Computed values

GFN1-xTB (tight binding) gives InGa5N6 (P3m1) a volume of 13.6 Å³ per atom.
PET-OMat-S (machine-learned potential) predicts that CaCo2O4 (Cmcm, no. 63) has a volume of 10.7 Å³ per atom.
GW (G0W0 from PBE) predicts that rock-salt PbTe (Fm-3m) has a calculated band gap of 1.16 eV. As measured, it has a band gap of 0.31 eV (cubic, 298 K).
r2SCAN predicts that HfO9Sr3Ti2 (P4/mmm, no. 123) has a lattice constant a of 3.994 Å, a lattice constant c of 11.89 Å, a density of 5.961 g/cm³, a mean distance to the nearest neighbour of 2.128 Å, a shortest distance from Ti to its first shell of neighbours of 1.924 Å and a longest distance from Ti to its first shell of neighbours of 1.997 Å.
PET-OMAD-S (machine-learned potential) predicts that CoGa2Ru (Fm-3m, no. 225) has a shear modulus (Hill average) of 84.64 GPa, a Young's modulus (Hill average) of 222.3 GPa, an elastic constant C11 of 289.4 GPa, an elastic constant C12 of 152.5 GPa, an elastic constant C44 of 97.51 GPa and a Poisson's ratio (Hill average) of 0.313.
vdW-DF2 gives ReS2Se2Ta (P3m1, no. 156) a magnetic moment of 0.00 μB per atom.
PBEsol gives FeLi3N2 (Ibam, no. 72) (pressurized to 4 GPa) a longest distance from N to its first shell of neighbours of 2.099 Å and a change in volume of -3.385 %.
PBEsol predicts that FeGaMo (I4mm, no. 107) (uniaxially strained by +3.6% along [001]) (remark: doubtful) has a mean transverse strain of -1.417 %.
HSEsol gives RbCuAlN2 (P-4m2) a largest spin moment on one atom of 0.538 μB.
r2SCAN gives YSc4InN6 (Cm) (-1% biaxial strain in the (100) plane) an energy relative to the unstrained cell of 3.255 meV/atom and a mean in-plane stress, positive in tension of -4.086 GPa.
PBEsol gives rutile SnO2 (P42/mnm) a volume of 12.1 Å³ per atom. In the lab, it shows a volume of 11.92 Å³/atom (diffraction).
PBEsol predicts that monoclinic CoGe (C2/m, no. 12) ((001) in-plane biaxial strain of +2.4%) has a density of states within about 0.2 eV of the Fermi level of 0.621 states/eV per atom, an energy relative to the unstrained cell of 14.17 meV/atom and a mean in-plane stress, positive in tension of 7.206 GPa.
r2SCAN gives Al2As3Ga (P3m1, no. 156) ((0001) in-plane biaxial strain of -2.4%) a volume of 22.1 Å³ per atom.
PET-OMat-S (machine-learned potential) predicts that CGa3Ni9 (P4/mmm, no. 123) ((001) in-plane biaxial strain of +1.5%) has a volume of 11.3 Å³ per atom.
MACE-MPA-0 (machine-learned potential) predicts that Mo2N3Ti (P-3m1, no. 164) (pressurized to 1.5 GPa) has a volume of 10.1 Å³ per atom.
SevenNet-0 (machine-learned potential) gives 2H-CSi (P6_3mc, no. 186) (starting prototype: wurtzite) a volume of 10.5 Å³ per atom. In the lab, it shows a volume of 10.34 Å³/atom (diffraction).
PBEsol gives N8Si3Zr3 (R-3m, no. 166) a hole mass (harmonic mean over directions) of 0.632 m_e, a shear modulus (Hill average) of 82.84 GPa, a Young's modulus (Hill average) of 222.0 GPa, an elastic constant C11 of 343.7 GPa and an elastic constant C12 of 179.0 GPa.
PBEsol gives GeSi2Sn (Cm, no. 8) ((001) in-plane biaxial strain of +0.5%) a longest distance from Ge to its first shell of neighbours of 2.647 Å and a strain normal to the (001) plane of -0.191 %.
r2SCAN gives Mg4SSe3 (P-43m, no. 215) a volume of 25.2 Å³ per atom.
optB88-vdW predicts that CoNi2 (Fm-3m, no. 225) (remark: doubtful: the average over energy may be far from the value at the Fermi level itself, and can even change the other way) has a density of states within about 0.2 eV of the Fermi level of 1.823 states/eV per atom.
r2SCAN gives Ba2HfO6Zr (Fm-3m, no. 225) a formation energy of -3.70 eV per atom.
optB88-vdW gives Ge2Pd2Sr (I4/mmm, no. 139) a volume of 20.6 Å³ per atom.
PBE gives Cs2LiInCl6 (Fm-3m) a density of 3.459 g/cm³, a mean distance to the nearest neighbour of 2.804 Å, a lattice constant a of 10.48 Å and a mean distance from the In site to its 6 nearest neighbours of 2.564 Å.
PBEsol predicts that Al2GaGeMn2 (P4mm, no. 99) (remark: doubtful: it includes the strain energy of another functional's geometry) has a formation energy of -0.20 eV per atom.
PBEsol predicts that a two-dimensional (2D) nanosheet of GeSb2Te4 has a formation energy of -0.08 eV per atom.
PBE predicts that MnO3Zr (R3c, no. 161) (remark: doubtful) has an electron effective mass of 2.03 electron masses.
vdW-DF2 gives CaZrO3 (Cm) (remark: doubtful) a hole mass (harmonic mean over directions) of 2.807 m_e.
PBEsol+SOC predicts that Ag5Ni4Sn3 (P3m1, no. 156) has a density of states within about 0.4 eV of the Fermi level of 0.529 states/eV per atom.
r2SCAN gives GaB2N3 (P3m1) a calculated band gap of 2.70 eV.
LCBOP (force field) predicts that a two-dimensional (2D) nanosheet of C (εyy = +4%, other strain components zero, y in-plane and ⊥ shortest lattice vector) has a lowest optical phonon at the zone centre (negative if imaginary) of 830.2 cm⁻¹.
PBE predicts that Si5Sn7 (P3m1, no. 156) has a density of states within about 0.4 eV of the Fermi level of 0.186 states/eV per atom.
AM05 predicts that CoNiSi4 (P4/mmm) has a volume of 12.6 Å³ per atom.